compound	symmetry	system	method	remark	result	lab value
trigonal K₂PtC₂	P3̄m1	-	PBEsol	-	enthalpy of formation 0.0 eV atom⁻¹	-
monoclinic BaS₂	C2/c	-	HSE06@PBE	-	theoretical energy band gap 2.6 eV	BaS2 (C2/c): band gap 2.72 eV (nanostructure, diffuse reflectance)
In₃Ga₃S₃Te₂Se	-	two-dimensional crystal	PBEsol	doubtful	ionization energy 5.6 eV	-
tetragonal SnSiGe₂	P4̄m2	-	GFN1-xTB (tight binding)	-	incompressibility 73 GPa	-